r2SCAN run on Hg4STe2Se (Pmm2) finished: mean atomic volume = 31.6 Å3/atom
AM05 run on monoclinic Hf3WSi2 (C2) finished: mean atomic volume = 17.0 Å3/atom
PET-OMat-S (machine-learned potential) run on fluorite-type PtAl2 (Fm-3m) finished: mean atomic volume = 17.6 Å3/atom; vs experiment: volume = 17.20 Å³/atom (diffraction)
PET-OMAD-S (machine-learned potential) run on tetragonal Nb2CN (I4/mmm) finished: mean atomic volume = 10.8 Å3/atom
r2SCAN run on Hf3ZrO8 (Amm2), +2% uniaxial strain along [001] finished: mean atomic volume = 11.2 Å3/atom
PBE+D3(BJ) run on Mg2GeSnN4 (Pc), -1% biaxial strain in the (001) plane finished: mean atomic volume = 12.8 Å3/atom
AM05 run on TaN (P63/mmc), -3% biaxial strain in the (0001) plane finished: mean atomic volume = 10.1 Å3/atom; vs experiment: unstrained TaN (P63/mmc): volume = 9.89 Å³/atom (diffraction)
MEAM (force field) run on Fe4Co3Ni (Cmmm), -1% biaxial strain in the (001) plane finished: mean atomic volume = 11.5 Å3/atom
LDA run on monoclinic PtSSe (C2/m), (001) in-plane biaxial strain of -2.4% finished: mean atomic volume = 17.4 Å3/atom
SevenNet-0 (machine-learned potential) run on orthorhombic Mn2PAs (Pmc21) finished: mean atomic volume = 13.0 Å3/atom
PBEsol run on orthorhombic MgAl3 (Cmmm), (001) in-plane biaxial strain of +1.5% finished: mean atomic volume = 17.8 Å3/atom
revPBE run on VN (Fm-3m), at 10 GPa finished: mean atomic volume = 8.7 Å3/atom; vs experiment: VN (Fm-3m) at ambient pressure: volume = 8.82 Å³/atom (293 K, diffraction)
MACE-MPA-0 (machine-learned potential) run on trigonal Ga7InP8 (P3m1) finished: mean atomic volume = 21.7 Å3/atom
PBE run on CuPt-ordered InAlP2 (R3m), +2.25% [11-20] uniaxial strain finished: mean atomic volume = 23.8 Å3/atom
rev-vdW-DF2 run on rhombohedral Ge3Si (R-3m), (0001) in-plane biaxial strain of +3% finished: mean atomic volume = 24.2 Å3/atom
MACE-MPA-0+D3(BJ) (machine-learned potential) run on orthorhombic AlB3N4 (Pmm2), at p = 4.5 GPa finished: mean atomic volume = 9.1 Å3/atom